DFT results

r²SCAN gives the (10$\bar{1}$1) face of PtGa (space group P6/mmm) a surface formation energy of 1.27 J/m2.
HSE gives B1 indium(III) nitride a mean atomic volume of 12.5 Å³/atom. Experimentally, InN (P63mc) has a volume of 15.39 Å³/atom (diffraction).
r²SCAN predicts that the (0001) face of Mg$_2$AgB$_3$ (space group P$\bar{3}$m1) has a work function φ of 4.10 eV.
r²SCAN+rVV10 gives the (331) surface of Rb2GeCl6 (space group Fm-3m) a surface formation energy of 0.22 J/m2.